Calculated properties

formula; symmetry; case; method; remark; result; lab value
ScGa2AlN4; Amm2; -0.75% uniaxial strain parallel to [100]; WC; -; "total energy per atom referenced to zero strain 0.517 meV per atom; uniaxial tensile stress (negative in compression) -1.775 GPa"; -
HfTi2Ga3; P-3m1; -; AM05; doubtful: it includes the strain energy of another functional's geometry; formation energy -0.35 eV per atom; -
cadmium(II) oxide; P6_3/m; -; hybrid DFT (HSE06); -; theoretical minimum direct energy gap 1.486 eV; CdO (rocksalt, Fm-3m): smallest direct gap = 2.3 eV (optical band gap)
PtAg2CuAl4; P3m1; -; hybrid DFT (HSE06); -; atomic volume 16.0 Å^3/atom; -
Ba3OSe2; P-3m1; -; DD-RSH-CAM; -; theoretical minimum direct energy gap 3.498 eV; -
Ti3Co6NiPt2; C2/m; -; MACE-MPA-0 (machine-learned potential); -; "shear sound speed (polycrystalline) 3.283 km s⁻¹; Debye temperature derived from elastic moduli 467.6 K"; -
Ni2HfGe2; I4/mmm; -; SOGGA; -; theoretical band gap Eg 0.00 eV; -
LiScIrAs; F-43m; cell parameters taken from LiScIrSb; DFT (r2SCAN); -; "mean NN distance 2.780 Å; mean As-site bond distance (CN = 8) 2.780 Å"; -
Pb3Sn3Se2Te4; C2/m; -; DFT (r2SCAN); -; formation energy -0.42 eV per atom; -
VPd2; Immm; -2.4% strain along the [001] axis, no transverse cell relaxation; MEAM (force field); -; "total energy per atom referenced to zero strain 9.606 meV per atom; uniaxial tensile stress (negative in compression) -9.322 GPa"; -
SC16 GaAs; Pa-3; -; N12; -; atomic volume 20.6 Å^3/atom; GaAs (F-43m): volume = 22.59 Å³/atom (diffraction)
rock salt lithium bromide; Fm-3m; -; HSE06@PBE; -; theoretical band gap Eg 6.29 eV; optical gap = 7.2 eV (lowest absorption peak)